Calculated properties

RbAgI4O12 (space group P1) by r²SCAN -> mean atomic volume 17 Å³/atom
GaV3Ta2 (space group Cm) by r²SCAN -> mean atomic volume 15 Å³/atom
niobyl phosphate (space group P4mm) by r²SCAN -> mean atomic volume 12 Å³/atom [observed: NbO(PO4) (P4/n): volume 11.97 Å³/atom (298 K, diffraction)]
Rh6BiAs4 (space group P-6m2) by r²SCAN -> mean atomic volume 16 Å³/atom
HfPbCl6 (space group P-31c) by r2SCAN+rVV10 -> mean atomic volume 28 Å³/atom
NbNaOCl4 (space group C2) by r2SCAN+rVV10 -> mean atomic volume 23 Å³/atom
NbNiP2 (space group Pnma) by r²SCAN -> mean atomic volume 14 Å³/atom [observed: volume 13.78 Å³/atom (diffraction)]
K2NaLuCl6 (space group Fm-3m) by r2SCAN+rVV10 -> mean atomic volume 28 Å³/atom
CsSiH3 (space group R3m) by r²SCAN -> mean atomic volume 24 Å³/atom
Cu2ZrSc (space group P4/mmm), without spin polarization by r²SCAN -> mean atomic volume 17 Å³/atom
MgDy2O2Cl4 (space group P-3m1) by rev-vdW-DF2 -> mean atomic volume 20 Å³/atom
InIr2La2 (space group P4/mbm) by r²SCAN -> mean atomic volume 24 Å³/atom
CaSb2Te4 (space group R-3m) by rev-vdW-DF2 -> mean atomic volume 33 Å³/atom
VPtIn (space group F-43m) by GGA-PBE -> mean atomic volume 19 Å³/atom
PbBrCl (space group Pmn21) by r²SCAN -> mean atomic volume 35 Å³/atom
BaIn2Te4 (space group I-4) by r2SCAN+rVV10 -> mean atomic volume 38 Å³/atom
AlMg4NaP4 (space group C2/m) by LAK -> mean atomic volume 20 Å³/atom
Ca5P8 (space group C2/m) by r2SCAN+rVV10 -> mean atomic volume 22 Å³/atom
LuCo2Si2 (space group I4/mmm) by GGA-PBEsol -> mean atomic volume 14 Å³/atom
silver hexafluoroarsenate(V) (space group R-3), without spin polarization by r²SCAN -> mean atomic volume 14 Å³/atom
ReScGe2 (space group Pbam) by r²SCAN -> mean atomic volume 17 Å³/atom
Pb2Au (space group Fm-3m) by r²SCAN -> mean atomic volume 28 Å³/atom [observed: Pb2Au (I4/mcm): volume 25.13 Å³/atom (diffraction)]
BiLiF4 (space group I4_1/a) by r²SCAN -> mean atomic volume 13 Å³/atom [observed: volume 13.25 Å³/atom (diffraction)]
MgMo3SeS3 (space group P-1) by r²SCAN -> mean atomic volume 19 Å³/atom
calcium metaphosphate (space group Pbca), without spin polarization by r²SCAN -> mean atomic volume 15 Å³/atom [observed: CaP2O6 (Cc): volume 12.78 Å³/atom (273 K, diffraction)]
CeNaKTeO6 (space group R3) by r2SCAN+rVV10 -> mean atomic volume 15 Å³/atom
LaSr3SbTe3 (space group P4/mmm) by r2SCAN+rVV10 -> mean atomic volume 36 Å³/atom
BiNiHf (space group P6_3mc) by r²SCAN -> mean atomic volume 19 Å³/atom
Bi2Pb2BaSb2 (space group R-3m) by r2SCAN+rVV10 -> mean atomic volume 36 Å³/atom
NaAsTe2 (space group C2/c) by HSE -> mean atomic volume 32 Å³/atom
Nb2HfH4 (space group I4_1/a) by r²SCAN -> mean atomic volume 10 Å³/atom
Al2ScO3N (space group R3m) by r²SCAN -> mean atomic volume 10 Å³/atom